Simulation summary

InGa3N4 (space group Pm), Si substituting for Ga (site 3 of 3), 16.7% Si / DFT (PBEsol) / unit-cell edge length a: 5.353 Å / b-axis length: 3.233 Å / length of lattice vector c: 5.640 Å / average bond length at the dopant site (4 nearest neighbors): 1.797 Å / ΔV/V (per-atom volumes): -1.014 %
InAs(001) surface (space group Pa-3), 3.8 Å film / HSE03 / calculated E_gap: 2.19 eV; vs lab value: bulk InAs (F-43m): band gap = 0.36 eV